Crystal; Space group; System; Functional; Result; expt.
Cu2 S3 Sn1; Imm2; -2% biaxial strain in the (001) plane; r2SCAN meta-GGA; volume 20 Å³ per atom; unstrained Cu2 S3 Sn1 (Cc): volume 20.06 Å³/atom (293 K, diffraction)
Cu2ZnAsS4; I-42m; -; SG4; volume 19 Å³ per atom; -
La1 O6 Pb1 Sb1; P312; at 5 GPa; r2SCAN meta-GGA; change in volume -3.716 %; -
Te1 Ti1; Pnma; -; r2SCAN meta-GGA; volume 22 Å³ per atom; Te1 Ti1 (P63/mmc): volume 20.34 Å³/atom (diffraction)